First-principles data

monoclinic FeCoNi [P2/m, no. 10], ε_[001] = -0.8%, uniaxial by WC → net spin moment 1.6 μB/atom [experiment: unstrained Fe0.3333Co0.3333Ni0.3333 (alloy, Fm-3m): saturation moment per atom 1.7 μB (5 K, SQUID magnetometry)]
orthorhombic CoNi₃O₄ [Cmmm, no. 65], ε_[001] = +1%, uniaxial by r²SCAN+rVV10 → net spin moment 1.1 μB/atom
rhombohedral CoAg [R3̄m, no. 166], FM by RPBE → net spin moment 0.9 μB/atom
monoclinic La₂NiSnO₆ [P2₁/c, no. 14], biaxially strained by +1.5% in the (001) plane, cell otherwise fixed by r²SCANh → net spin moment 0.2 μB/atom
B2 TiCo [Pm3̄m, no. 221] by r²SCAN → net spin moment 0.4 μB/atom
CdTiH3F3 [Pmmm], -2.4% uniaxial strain along [010] by revPBE → net spin moment 0.0 μB/atom
orthorhombic Ag₂Co₂AlGaO₆ [Pmm2, no. 25] by r²SCAN (remark: not the ground state) → net spin moment 0.5 μB/atom
hexagonal ReAsBr [P6̄m2, no. 187], at the lattice parameters of RePBr by PBE+rVV10L → net spin moment 0.1 μB/atom
fct PtFe by GGA-PBEsol → net spin moment 1.6 μB/atom [experiment: net moment 1.7 μB/atom]
rhombohedral YBiCr₂O₆ [R3, no. 146], +3.6% biaxial strain parallel to (0001) by WC → net spin moment 0.6 μB/atom
trigonal VSn₂S₆ [P3̄m1, no. 164], at a pressure of 1 GPa by HSEsol → net spin moment 0.1 μB/atom
bcc Fe [Im-3m] by GGA-PBE → net spin moment 2.2 μB/atom [experiment: saturation moment per atom 2.22 μB (magnetization)]